First-principles data

Formula	Symmetry	System	experiment	Functional	Calculated smallest valence-to-conduction band gap at the same k-point [eV]
rhombohedral Al2NP	R3m	-	-	HSE06 hybrid DFT	0.295
trigonal Al2InScN4	P3m1	biaxially strained by -2.25% in the (11-20) plane	-	HSE06 hybrid DFT	2.783
orthorhombic GeSi2O6	C222	biaxially strained by +3% in the (010) plane	-	DFT (PBEsol)	4.427
TiRuO3	R3c	-	-	r2SCAN meta-GGA	0.636
In2GaAlP4	P3m1	-	-	HSE06@PBE	1.394
wurtzite AlN	P6_3mc	+0.75% uniaxial deformation along [11-20]	unstrained AlN (P63mc): band gap 6.02 eV	HSE06@PBE	5.481
cubic diamond (C)	-	-	smallest direct gap 7.3 eV (diamond)	HSE06@PBE	6.899
cubic K2SnBr6	Fm-3m	on the lattice of K2SeBr6	-	PBE0@PBE	2.895
rutile-type NiF2	-	-	band gap 9.0 eV	DFT (PBEsol)	1.148
cubic LaAlO3	Pm-3m	at 12 GPa	LaAlO3 (R-3c) at ambient pressure: band gap 5.6 eV (single crystal, optical measurement)	DFT (PBE)	3.689
monoclinic TiZrZn2O6	C2/m	+2% biaxial strain parallel to (001), zero out-of-plane strain	-	HSEsol	4.072
tetragonal GeSi3	P-4m2	-	-	HSE06 hybrid DFT	1.292